Simulation summary

According to PBE, monoclinic CoGe has a lattice parameter a of 11.71 angstrom, a lattice parameter b of 3.759 angstrom, a c-axis length of 4.929 angstrom, a calculated density of 8.161 g/cm^3, a mean nearest-neighbour (NN) spacing of 2.397 angstrom and an interaxial angle β in the conventional cell of 99.36 °. Experiment gives CoGe (C2/m) a = 11.65, b = 3.807, c = 4.945 Å (on the paper's own axes) and a density of 8.24 g/cm³ (Ni3Sn4 type, pycnometric).
According to PET-OMat-S (machine-learned potential), W2CoNi (Pmmm) (remark: without LO-TO splitting) has a highest Γ-point phonon frequency of 238 1/cm.
According to PBEsol, cubic HfN (hafnium nitride) (Fm-3m, #225) (same cell size and shape as TiN) has an elastic constant C44 of 145.5 GPa, a Poisson's ratio (Voigt–Reuss–Hill average) of 0.312, a longitudinal wave speed cL in a polycrystal of 7.633 km s⁻¹, a transverse sound velocity vt of the polycrystalline aggregate of 3.988 km s⁻¹ and a θD from elastic constants of 631.6 K. In the lab, unstrained HfN (B1, Fm-3m) shows a Debye temperature of 421 K (calorimetric, computed per mole of metal atoms, not per mole of all atoms, low-temperature specific heat). In the lab, unstrained HfN (cubic, Fm-3m) shows a Poisson's ratio of 0.25.
According to PBE, trigonal TiMoN2 (titanium molybdenum nitride) (P-3m1, #164) (same cell size and shape as ZrMoN2) (remark: doubtful) has a DOS near EF (about ±0.2 eV) of 0.347 states/eV per atom.
At the PET-MAD-S 1.6+D3(BJ) (machine-learned potential) level, β-GaSe (P63/mmc, #194) (+2.4% (0001) biaxial strain) shows a lowest Γ-point phonon frequency excluding acoustic modes (imaginary reported as negative) of 19.30 1/cm.
According to optB88-vdW, TiCoSi (P-62m) (+0.75% uniaxial strain along [0001]) has a DOS near EF (about ±0.2 eV) of 0.710 states/eV per atom.
According to PBE, trigonal MoNb5C3P3 (P3m1, #156) has a DOS near EF (about ±0.4 eV) of 0.532 states/eV per atom.
According to PBE0@PBE, cinnabar-type HgSe (P3221, #154) has a computed minimum vertical band gap of 2.298 eV. Experimentally, HgSe (F-43m) has a band gap of 0.0 eV (zero-gap material).
According to PBE, a 2D sheet of WTe2 (tungsten telluride) has a VBM depth below vacuum of 4.70 eV.
According to HSE06, a 2D sheet of CdNiCl4 (cadmium nickel chloride) has a VBM depth below vacuum of 8.38 eV.
According to r2SCAN+rVV10, orthorhombic TiW2HfSi4 (titanium tungsten hafnium silicide) (Pmm2, #25) (+2.4% (001) biaxial strain) has a DOS near EF (about ±0.2 eV) of 0.386 states/eV per atom.
According to LAK, a 2D sheet of Bi3SbS6 (remark: doubtful: it includes the strain energy of another functional's geometry) has an E_form of -0.32 eV per atom.